Be1 Cd1 Hg1 Se3 (space group Imm2, #44) by DFT (PBEsol) -> formation enthalpy -0.5 eV atom⁻¹
P1 Te1 Ti1 (space group Immm, #71) by r2SCAN+rVV10 -> formation enthalpy -0.8 eV atom⁻¹
iron diarsenide (FeAs2) (space group I4/mcm, #140) by PET-OMat-S (machine-learned potential) -> formation enthalpy 0.1 eV atom⁻¹; vs measured: FeAs2 (Pnnm): formation enthalpy = -0.2971 eV/atom (powder, high-temperature calorimetry by Stolyarova)
Sc2NbPt6Ni3 (space group C2/m) by MS-B86bl -> formation enthalpy -0.8 eV atom⁻¹
Ge1 Ir1 Zr1 (space group P-62m, #189) by MACE-MPA-0 (machine-learned potential) -> formation enthalpy -0.9 eV atom⁻¹
PtAuAgZn (space group P4mm) by DFT (PBEsol) -> formation enthalpy -0.2 eV atom⁻¹
Pb2 S3 Se1 Sn2 (space group Cm, #8) by DFT (r2SCAN) -> formation enthalpy -0.5 eV atom⁻¹
Hf3Se2 (space group I4/mmm) by optB88-vdW (remark: doubtful: it includes the strain energy of another functional's geometry) -> formation enthalpy -0.9 eV atom⁻¹
Hg6Se5S (space group C2) by rVV10 -> formation enthalpy -0.1 eV atom⁻¹
Ag1 Au1 Cd2 Cs2 Se4 (space group C2/m, #12) by r2SCAN+D3(BJ)-ATM (remark: doubtful: it includes the strain energy of another functional's geometry) -> formation enthalpy -0.9 eV atom⁻¹
Nb2W4Mo3 (space group P-3m1) by DFT (r2SCAN) -> formation enthalpy 0.0 eV atom⁻¹
ordered Hf0.5Ti0.5N (space group Pmmn, #59) by r2SCAN+SOC (remark: doubtful: it includes the strain energy of another functional's geometry) -> formation enthalpy -1.9 eV atom⁻¹